Computed values

Task: estimate the r²SCAN+D4 result for tetragonal Cu6AsSe (P4mm).
Answer: B0 54 GPa

Q: What does r2SCAN meta-GGA give for tetragonal FeAlN2 (P-4m2)?
A: The B0 is 192 GPa.

Task: estimate the r2SCAN meta-GGA result for monoclinic CaLaO(O2)F (Cm).
Answer: B0 110 GPa

Task: estimate the r2SCAN meta-GGA result for rhombohedral CaHf6TiCo6PtSb7As (R3m).
Answer: B0 125 GPa

Task: estimate the r2SCAN meta-GGA result for rhombohedral Y2GeSe (R-3m).
Answer: B0 70 GPa

Task: estimate the r²SCAN+U result for orthorhombic MoBO3 (Cmcm).
Answer: B0 167 GPa

Q: What does r²SCAN+rVV10 give for tetragonal InGaAl2Sb4 (I-4)?
A: The B0 is 54 GPa.

Q: What does r2SCAN meta-GGA give for tetragonal Cr2AlSi3 (P4mm)?
A: The B0 is 189 GPa.

Q: What does DFT (PBEsol) give for tetragonal Y4BS3 (I4/mmm)?
A: The B0 is 98 GPa.

Task: estimate the r²SCAN+U result for KMoO2 (R-3m).
Answer: B0 108 GPa

Q: What does DFT (PBEsol) give for Sc3Ta3Au4 (P4/mmm)?
A: The B0 is 145 GPa.

Q: What does r2SCAN meta-GGA give for orthorhombic Sc3Ga5 (Pnma)?
A: The B0 is 87 GPa.

Task: estimate the DFT (PBEsol) result for NbVTcRu (F-43m).
Answer: B0 265 GPa

Task: estimate the r²SCAN+rVV10 result for tetragonal RbBaP (P-421m).
Answer: B0 17 GPa

Task: estimate the r²SCAN+rVV10 result for rhombohedral BaSr3Zn4Sn19 (R3m).
Answer: B0 43 GPa

Q: What does r²SCAN+rVV10 give for trirutile Bi2MgO6?
A: The B0 is 147 GPa.

Q: What does r²SCAN+rVV10 give for trigonal MoAsTe2 (P-3m1)?
A: The B0 is 36 GPa.

Task: estimate the r²SCAN+rVV10 result for trigonal SrCa2Sn3N6 (P-3m1).
Answer: B0 156 GPa

Q: What does DFT (PBEsol) give for trigonal Li2LaScCd2Sb4 (P-3m1)?
A: The B0 is 51 GPa.

Q: What does r2SCAN meta-GGA give for chalcopyrite NaPN2?
A: The B0 is 143 GPa.

Task: estimate the r²SCAN+D3 result for BiZrTe3 (R3m).
Answer: B0 36 GPa

Q: What does r²SCAN+rVV10 give for tetragonal BeInAlSiAs4 (I-4)?
A: The B0 is 76 GPa.

Q: What does r2SCAN meta-GGA give for trigonal YZrONS (P-3m1)?
A: The B0 is 145 GPa.

Task: estimate the r2SCAN meta-GGA result for Re3CoIr (Cmcm).
Answer: B0 349 GPa

Task: estimate the r²SCAN+U result for rhombohedral YNi4In3O14 (R-3m).
Answer: B0 222 GPa

Task: estimate the r2SCAN meta-GGA result for Ti2Ag5B2 (P-3m1).
Answer: B0 123 GPa

Q: What does r2SCAN meta-GGA give for B2 NiAl (Pm-3m)?
A: The B0 is 178 GPa.
In experiments on it, the bulk modulus is 166 GPa.

Task: estimate the r²SCAN+rVV10 result for monoclinic SeO2 (P21).
Answer: B0 23 GPa

Q: What does r²SCAN+rVV10 give for rhombohedral Mo3S4 (R-3)?
A: The B0 is 77 GPa.

Task: estimate the r²SCAN+rVV10 result for xenotime YPO4 (I41/amd).
Answer: B0 156 GPa
Experiment gives it a bulk modulus of 149 GPa (zircon, 300 K, synchrotron powder XRD).

Task: estimate the r2SCAN meta-GGA result for ZrPtSn (F-43m).
Answer: B0 146 GPa

Q: What does r²SCAN+U+rVV10 give for CaTiCl6 (P321)?
A: The B0 is 24 GPa.